DFT results

## monoclinic Pb2Tc3O8 in P2/m, #10
hybrid DFT (HSE06) results
cell volume per atom: 12.3 Å^3/atom

## monoclinic SrCa3Ti3VN8 in P21/m, #11
DFT (r2SCAN) results
E_form: -1.54 eV per atom

## orthorhombic ScMo2N3 in Cmcm, #63
DFT (r2SCAN) results
theoretical density: 7.42 g/cm^3
formation energy ΔEcp relative to the most competing phases: 87 meV per atom
cohesive energy: 5.95 eV per atom
DOS(EF): 0.28 per eV per atom

## ErYO2(SeO4) in I41cd
r2SCAN+rVV10 results
remark: 4f levels left out
calculated direct band gap: 3.49 eV

## rhombohedral Cu3InO6 in R-3m, #166
DFT (r2SCAN) results
cell volume per atom: 12.8 Å^3/atom

## trigonal InZrSbO6 in P321, #150
r2SCAN+rVV10 results
theoretical density: 6.37 g/cm^3
formation energy ΔEcp relative to the most competing phases: 19 meV per atom
cohesive energy: 5.61 eV per atom

## tetragonal Y3HfPt4PbBi3 in P-4m2, #115
DFT (r2SCAN) results
magnetic moment per atom: 0.00 μB/atom

## monoclinic Ge3Se7 in Cc, #9
r2SCAN+rVV10 results
theoretical density: 4.69 g/cm^3
formation energy ΔEcp relative to the most competing phases: 72 meV per atom
cohesive energy: 3.31 eV per atom
experimental value: Ge0.30Se0.70 (alloy, amorphous): density 4.34 g/cm³

## anatase HfO2 in I41/amd
DFT (r2SCAN) results
calculated direct band gap: 5.27 eV
experimental value: HfO2 (monoclinic, P21/c): smallest direct gap 5.61 eV (powder, 300 K, diffuse reflectance)

## orthorhombic Zn2AlO2(AsO4) in Pma2, #28
r2SCAN+rVV10 results
cell volume per atom: 10.4 Å^3/atom

## Ni2Pd3 in I4/mmm, (105) surface
DFT (r2SCAN) results
vacuum work function: 4.96 eV

## monoclinic NaCo2S4 in P2/m, #10
DFT (r2SCAN) results
E_form: -0.62 eV per atom

## rhombohedral Nb3VSe8 in R3m, #160
r2SCAN+rVV10 results
E_form: -0.97 eV per atom

## NbMnFeAl in F-43m
DFT (r2SCAN) results
shear modulus: 67 GPa
E-modulus: 174 GPa

## ErRuO4 in P-1
DFT (r2SCAN) results
shear modulus: 76 GPa
E-modulus: 200 GPa

## cubic magnesium ferrite in I-43d, #220
DFT (r2SCAN) results
largest local moment: 3.64 μB
μ0M: 0.00 T
FM stabilisation energy against the most favourable competing order: -285 meV per magnetic atom
experimental value: MgFe2O4 (magnesioferrite, Fd-3m): saturation magnetisation 0.138 T; MgFe2O4 (spinel, Fd-3m): ordered moment 3.89 μB (for Fe, Fe3+ on tetrahedral A site, 14 mol% Mg on A sites, neutron diffraction)

## orthorhombic MgCdZnO3 in Pna21, #33
DFT (r2SCAN) results
theoretical density: 5.28 g/cm^3
formation energy ΔEcp relative to the most competing phases: 67 meV per atom
cohesive energy: 4.02 eV per atom

## tellurite (tellurium dioxide)
diffusion Monte Carlo on cohesion (with LDA's fixed nodes) results
cohesive energy E_coh from diffusion quantum Monte Carlo: 3.48 eV per atom
experimental value: TeO2 (P41212): cohesive energy 3.57 eV per atom (heats of formation)

## orthorhombic Cs15Au16 (110) in Pmm2, #25
DFT (r2SCAN) results
specific surface energy: 0.18 J/m^2

## cubic Ba2RhTaO6 in Fm-3m, #225
DFT (r2SCAN) results
calculated direct band gap: 1.53 eV

## tetragonal W2CoB2 in P4/mbm, #127
DFT (r2SCAN) results
magnetic moment per atom: 0.00 μB/atom

## rhombohedral Y2ScO3N in R3m, #160
DFT (r2SCAN) results
E_form: -3.24 eV per atom

## monoclinic K3MoCr2H12 in C2/m, #12
DFT (r2SCAN) results
calculated bandgap energy: 1.48 eV

## AlV3O6 in Ia-3, bands: r2scan, kelvin: 600
r2SCAN+DMFT on the frontier bands at 600 K, paramagnetic results
PM-phase gap of the frontier-band model within DMFT: 1.5 eV
persistent on-site moment m_loc with the frontier bands treated in DMFT: 2 μB

## hexagonal nickel selenide
r2SCAN+rVV10 results
E_form: -0.36 eV per atom
experimental value: NiSe (phase not stated): formation enthalpy -14.1 kcal/mol (298 K)

## monoclinic Fe5Co3Ni2 in P2/m, #10
DFT (r2SCAN) results
E_form: -0.14 eV per atom

## tetragonal AgMg2(PO4)2 in I4cm, #108
hybrid DFT (HSE06) results
calculated direct band gap: 2.44 eV

## monoclinic Ni2TiS4 in Cm, #8
the RPA on formation and cohesion (on r2SCAN's orbitals) results
E_coh (RPA): 4.23 eV per atom

## cubic ScMgCu4 (110) in F-43m, #216
DFT (r2SCAN) results
specific surface energy: 1.65 J/m^2

## Cu3GaO3 in P1
DFT (r2SCAN) results
cell volume per atom: 10.8 Å^3/atom

## triclinic LaGeP2 in P-1, #2, nonmagnetic calculation
r2SCAN+rVV10 results
cell volume per atom: 22.8 Å^3/atom

## rhombohedral Pb5(PO4)2(P2O7) in R-3m, #166
r2SCANh results
magnetic moment per atom: 0.00 μB/atom